Simulation summary

## BaVAs$_{2}$O$_{8}$ (C2/m, No. 12), at p = 10 GPa
r2SCAN results
V/N: 12 Å³/atom
expt.: BaVAs2O8 (P21/c) at ambient pressure: volume = 13.99 Å³/atom (diffraction)

## InSbSeTe2 (R3m)
PET-OMAD-S+D3(BJ) (machine-learned potential) results
remark: without LO-TO splitting
maximum zone-center phonon frequency (no LO-TO splitting): 177 cm^-1

## BaGa$_{4}$O$_{7}$ (Pmn2$_{1}$, No. 31), (001) biaxial strain, ε = -1%
DD-r2SCANH results
calculated smallest direct gap: 6.104 eV

## Ni8PdAuSn2 (P-1)
r2SCAN results
density of states within about 0.4 eV of the Fermi energy: 1.268 states/eV per atom

## BiP (C2/m), at 0.5 GPa
r2SCAN results
calculated energy band gap: 0.0 eV

## Pb$_{4}$MgSe$_{2}$Te$_{3}$ (I4mm, No. 107)
r2SCAN+rVV10 results
electron effective mass m*: 0.25 m_e

## Cs2SiS3 (C2/m), +3% uniaxial strain along [100]
HSE06 results
remark: doubtful
hole conductivity effective mass (directional harmonic mean): 2.438 m_e

## Ga$_{4}$Al$_{4}$Se$_{7}$S (P3m1, No. 156)
B3PW91 results
calculated energy band gap: 2.4 eV

## FeIrNiGa (F-43m, No. 216)
HSE12s results
calculated energy band gap: 0.0 eV

## TaTi2S2Se4 (Cm), -1.5% biaxial strain in the (001) plane
vdW-DF-cx results
calculated energy band gap: 0.0 eV

## silicon (Ia-3, No. 206), uniaxial strain ∥ [001]: +3.6%
GFN1-xTB (tight binding) results
V/N: 21 Å³/atom
expt.: unstrained Si (Ia-3): volume = 18.26 Å³/atom (diffraction)

## Sc$_{4}$Pd$_{3}$ (R-3m, No. 166)
HSE06 results
remark: without LO-TO splitting
maximum zone-center phonon frequency (no LO-TO splitting): 250 cm^-1

## ZrNbTa$_{2}$Ge$_{2}$ (P4mm, No. 99)
PBEsol results
V/N: 18 Å³/atom

## ZrB$_{2}$C (R-3m, No. 166)
r2SCAN results
second-order elastic constant C$_{33}$: 357.2 GPa
second-order elastic constant C$_{44}$: 58.84 GPa
VRH Poisson's ratio: 0.261
longitudinal sound velocity v$_{l}$ (polycrystalline): 8.463 km s⁻¹
transverse sound velocity v$_{t}$ of the polycrystalline aggregate: 4.814 km s⁻¹
Debye temperature Θ$_{D}$ from the average sound velocity: 738.0 K

## scandium nitride (P4$_{2}$/mnm, No. 136)
r2SCAN results
hole conductivity effective mass (directional harmonic mean): 1.842 m_e

## sulfur trioxide (P-42$_{1}$c, No. 114), at p = 2 GPa
r2SCAN+D3(BJ) results
electron effective mass m*: 0.75 m_e

## Al$_{5}$Zn (Pmma, No. 51)
WC results
density of states within about 0.4 eV of the Fermi energy: 0.375 states/eV per atom

## UCu$_{2}$P$_{2}$O$_{10}$ (C2/m, No. 12)
PBEsol+SOC results
total magnetic moment per atom: 0.0 μB per atom

## Tl$_{2}$WF$_{6}$ (P-3m1, No. 164)
PBEsol results
incompressibility: 28 GPa

## Ge3SSe5 (P31m), on the lattice of Pt3SSe5
HSEsol results
calculated energy band gap: 0.0 eV

## CrPt$_{6}$Cu (Fm-3m, No. 225), at p = 2 GPa
PBEsol results
V/N: 14 Å³/atom

## CdMgSSe (Pmm2, No. 25)
SevenNet-l3i5 (machine-learned potential) results
heat of formation: -1.0 eV per atom

## CrRu4 (I4/m)
SevenNet-l3i5 (machine-learned potential) results
lowest optical-branch frequency at the BZ center (negative for an imaginary mode): 118.3 cm^-1

## CaIrIn$_{2}$ (Cmcm, No. 63), with the lattice vectors of SrIrIn$_{2}$
PBEsol results
R at 589 nm: 51.55 %
refractive index at 589 nm: 2.683
589 nm extinction coefficient: 2.930
refractive index at 193 nm: 1.147
193 nm extinction coefficient: 1.970

## Co$_{5}$Ru$_{4}$ (I4/mmm, No. 139), with the lattice vectors of Co$_{5}$Pt$_{4}$
WC results
calculated energy band gap: 0.0 eV

## PbAs (C2/m, No. 12)
r2SCAN+rVV10 results
heat of formation: 0.0 eV per atom

## CdZn$_{4}$S$_{3}$Se$_{2}$ (I-4m2, No. 119)
MGGAC results
hole conductivity effective mass (directional harmonic mean): 0.472 m_e

## W$_{4}$Mo$_{3}$ (R-3m, No. 166)
HSE06 results
remark: doubtful: it includes the strain energy of another functional's geometry
heat of formation: 0.0 eV per atom

## CoAg4Ni3 (Pm)
PBEsol results
remark: doubtful
total magnetic moment per atom: 0.0 μB per atom

## lithium cyanamide (I4/mmm, No. 139), (001) biaxial strain, ε = -1%
LDA results
remark: without LO-TO splitting
maximum zone-center phonon frequency (no LO-TO splitting): 2104 cm^-1
expt.: unstrained Li2CN2 (I4/mmm): highest zone-centre phonon = 2035 cm⁻¹ (powder, diffuse-reflectance FTIR)

## Li$_{3}$YBi$_{2}$ (P-3m1, No. 164)
r2SCAN results
density of states within about 0.2 eV of the Fermi energy: 0.037 states/eV per atom

## Cu4Al (I4/m)
MS-PBEl results
heat of formation: -0.2 eV per atom